DFT results

Q: What does GGA-PBE give for the (11-20) surface plane of barium antimonate (BaSb2O6) (P-31m) (10.8 Å film)?
A: The CBM depth below vacuum is 4.8 eV.

Q: What does GGA-PBE give for CdHgSSe(11-20) surface (P3m1) (8.6 Å film)?
A: The valence band maximum below the vacuum level is 5.8 eV.

Q: What does r2SCAN+rVV10 give for a nanosheet of 1T-hafnium diselenide (1 layer)?
A: The CBM depth below vacuum is 5.0 eV.

Task: estimate the GGA-PBEsol result for AsCdClMg(11-20) surface (P3m1) (8.8 Å film).
Answer: surface energy γ 0.2 J/m²

Task: estimate the GGA-PBE result for Ta_Nb (site 3 of 5) in C2N3Nb5 (Cm) (1 in 15).
Answer: lattice constant a 7.744 Å, length of lattice vector b 2.999 Å, unit-cell parameter c 10.05 Å, average bond length at the dopant site (6 nearest neighbors) 2.239 Å and ΔV/V (per-atom volumes) -0.009 %

Q: What does r²SCAN give for a neutral Ta vacancy in a sheet of TaWSe4 (36-atom cell)?
A: The E_vac − E_F is 5.5 eV.

Task: estimate the MACE-MPA-0 (machine-learned potential) result for MnPdSi (P-62m).
Answer: formation enthalpy -0.4 eV per atom

Task: estimate the PW91 result for ordered Zr0.5Ti0.5Si2 (Amm2).
Answer: DOS near E_F (about ±0.4 eV) 0.272 states/eV per atom

Task: estimate the r²SCAN result for S4V5(110) surface (I4/m) (6.3 Å film).
Answer: computed E_g 0.0 eV

Q: What does PBE0 give for Sn3PbSe4 (Pm-3m)?
A: The computed largest energy gap near the Fermi level is 0.495 eV and the computed ε(lowest unoccupied) − ε(highest occupied) is 0.495 eV.

Task: estimate the PBE+D3(BJ) result for a nanosheet of manganese disulfide (MnS2) (P-1) (2 layers).
Answer: energy of cleavage 0.5 J/m²

Task: estimate the GGA-PBEsol result for Ge_As (next to 3 Al and 1 In) in Al2As3In (C222) (1 in 12).
Answer: energy of substitution 1.5 eV

Task: estimate the PBE+D4 result for the (11-20) surface of LiAlS2 (R3m) (9.5 Å film).
Answer: computed E_g 2.1 eV

Q: What does AM05 give for a thin (110)-oriented layer of FeTi (about 12 Å thick, with Zn for the outermost Fe)?
A: The DOS near E_F (about ±0.2 eV) is 0.793 states/eV per atom.

Q: What does GGA-PBE give for Nb_W in a sheet of tungsten diselenide (WSe2) (11.1% Nb)?
A: The E_vac − E_F is 5.3 eV.

Q: What does DFT-LDA give for C_N (next to 4 Sc and 2 Y) in N5Sc3Y2 (Immm) (10% C)?
A: The computed ε(lowest unoccupied) − ε(highest occupied) is 0.000 eV.

Task: estimate the vdW-DF-cx result for a nanosheet of 1T-hafnium disulfide (2 layers).
Answer: valence band maximum below the vacuum level 6.4 eV

Q: What does DFT-LDA give for ordered Sc0.5Al0.5N (R-3m) (under +2% of biaxial strain in the (0001) plane ({111} on the underlying cubic axes))?
A: The lattice constant a is 3.062 Å and the unit-cell parameter c is 29.09 Å.

Q: What does GGA-PBEsol give for germanium (Ge) (P63/mmc)?
A: The atomic volume is 18 Å^3/atom.
In experiments on Ge (Fd-3m), the volume is 22.63 Å³/atom (diffraction).

Q: What does DFT-LDA give for Se_N (site 2 of 3) in CMo3N3Nb (P3m1) (1 in 12)?
A: The DOS near E_F (about ±0.4 eV) is 0.393 states/eV per atom.

Task: estimate the SevenNet-l3i5 (machine-learned potential) result for Hf2KLaO6 (Fm-3m).
Answer: atomic volume 14 Å^3/atom

Q: What does GGA-PBE give for ordered Hf0.5Ti0.5O2 (I41/a) (remark: doubtful: it includes the strain energy of another functional's geometry)?
A: The ΔE_mix vs. P42/nmc HfO2 and P42/nmc TiO2 is -68.20 meV per atom.

Task: estimate the HSE result for ordered AlP0.2As0.8(11-20) surface (R3m) (8.0 Å film).
Answer: CBM depth below vacuum 4.0 eV

Task: estimate the GGA-PBE result for Ti_Zr in C15b Ni5Zr (1 in 4) (remark: doubtful).
Answer: DOS near E_F (about ±0.4 eV) 1.147 states/eV per atom, electron spin polarization in an energy window around E_F -16.08 % and total spin moment per cell 1.956 μ_B

Task: estimate the BLYP result for monoclinic arsenic telluride(100) surface (13.9 Å film) (remark: doubtful: it includes the strain energy of another functional's geometry).
Answer: surface energy γ 0.0 J/m²

Q: What does GGA-PBE give for ordered Ga0.8Al0.2Sb (Imm2)?
A: The atomic volume is 30 Å^3/atom.

Task: estimate the GGA-PBE result for Be3O4Zn(010) surface (Amm2) (10.2 Å film).
Answer: average nearest-neighbour interatomic distance 1.627 Å, separation of the film's two opposite outermost atomic planes 9.070 Å and shortest nearest-neighbor distance 1.507 Å

Task: estimate the r²SCAN result for V_As^× (site 1 of 3) in As3In6PSb2 (P3m1) (36-atom cell, from the pure elements) (remark: doubtful).
Answer: formation energy 0.8 eV

Q: What does MACE-MPA-0 (machine-learned potential) give for Cd_In in GaInO6Sc2 (R3) (1 in 4)?
A: The energy of substitution is 2.0 eV.

Task: estimate the GGA-PBEsol result for V_Cd^× in rock-salt cadmium sulfide (Fm-3m) (32-atom cell).
Answer: average outward breathing displacement of the defect's nearest neighbours 0.127 Å and maximum atomic displacement in the host lattice 0.127 Å

Task: estimate the SevenNet-0 (machine-learned potential) result for FeHSe2(100) surface (Pnma) (11.9 Å film).
Answer: surface energy γ 0.2 J/m²

Q: What does r²SCAN give for CHfN2Zr2(10-10) surface (P-3m1) (11.2 Å film) (remark: doubtful: it includes the strain energy of another functional's geometry)?
A: The surface energy γ is 2.8 J/m².